CsKNa₂Se₂ (P4mm) was studied in DFT (PBEsol), where its computed band gap equals 1.93 eV. The (001) surface of Pt2Pd5 (C2/m) (18.2 Å film) was studied in BEEF-vdW, where its computed band gap equals 0.00 eV. Measurements on bulk SrTa2O6 (Pnma) find a band gap of 4.4 eV (powder, diffuse-reflection absorption spectroscopy). The (10-11) surface of SrTa2O6 (P-31m) (10.4 Å film) was studied in HSEsol+SOC, where its computed band gap equals 5.92 eV. Within HSEsol, a B₄YZr(112̄0) slab (P6/mmm) (6.4-Å-thick slab) is found to have a computed band gap of 0.00 eV. Within r2SCAN-L, a Br₄ITl₅(100) slab (C2/m) (13.5-Å-thick slab) is found to have a computed band gap of 2.71 eV. a GaO₃V(101̄0) slab (P6₃/mmc) (8.2-Å-thick slab) was studied in r2SCAN meta-GGA (remark: doubtful), where its computed band gap equals 0.57 eV. Within HSE06 hybrid DFT, Al₃GaGe₄O₁₄ (P1) is found to have a computed band gap of 5.36 eV. Within HSE06 hybrid DFT, a (010) film of Zr2O (about 8 Å thick) is found to have a computed band gap of 0.00 eV. a NaCl-type CeO(001) slab (12.3-Å-thick slab) was studied in HSE03, where its computed band gap equals 0.00 eV. The (10-10) surface of Sc6PtSe2 (P-62m) (12.9 Å film) was studied in DFT (PBEsol), where its computed band gap equals 0.00 eV. SrLa3Pd4As4 (C2/m) was studied in vdW-DF, where its computed band gap equals 0.00 eV. Within DFT (PBEsol), a (100) slab of GaIr₂Ta (film thickness ca. 8 Å, Miller indices {110} in the underlying tetragonal lattice, In substitution at the outermost Ga positions) is found to have a computed band gap of 0.00 eV. Within HSE06@PBE, Al6AsP5 (Cm) is found to have a computed band gap of 2.23 eV. Within HISS, an Al₅N₆Sc(101̄0) slab (P31m) (4.8-Å-thick slab) is found to have a computed band gap of 4.07 eV. a Cl₂FRb(010) slab (Cm) (11.5-Å-thick slab) was studied in HISS, where its computed band gap equals 5.17 eV. The (11-20) surface of CaCuZnAl (R3m) (4.2 Å film) was studied in HSE06 hybrid DFT, where its computed band gap equals 0.00 eV. Al₄As₂NP (I4̄2m) was studied in r2SCAN meta-GGA, where its computed band gap equals 0.98 eV. Within optB88-vdW, a (100) film of HfPt2Cu (about 8 Å thick ({110} on the underlying tetragonal axes), with Li for the outermost Cu) is found to have a computed band gap of 0.00 eV. Measurements on O4VY (I41/amd) find a band gap of 3.8 eV. Within AM05, scheelite-type O₄VY is found to have a computed band gap of 2.80 eV. a Pd₂SbZr(101̄0) slab (P6₃/mmc) (11.5-Å-thick slab) was studied in r2SCAN meta-GGA, where its computed band gap equals 0.00 eV. a LiO₃(010) slab (Imm2) (5.0-Å-thick slab) was studied in HISS, where its computed band gap equals 0.00 eV. a Na₂O₆TeTi(112̄0) slab (R3̄) (10.8-Å-thick slab) was studied in DFT-LDA, where its computed band gap equals 2.12 eV. LuNbO₈ScTa (P2) was studied in r2SCAN meta-GGA, where its computed band gap equals 4.21 eV. Within HSE12s, Au₂La (Imma) is found to have a computed band gap of 0.00 eV.